Benchmark for C16H11BrO (P21/c)

Volume: measured: 10.64 Å³/atom (153 K, diffraction) | calculated: HSE06+D3 10.61 Å³/atom; r²SCAN+D3(BJ) 10.27 Å³/atom; PET-OMat-S+D3(BJ) (machine-learned potential) 10.2 Å³/atom; rVV10 10.26 Å³/atom; r²SCAN+D3(BJ)-ATM 10.4 Å³/atom; r²SCAN+rVV10 10.18 Å³/atom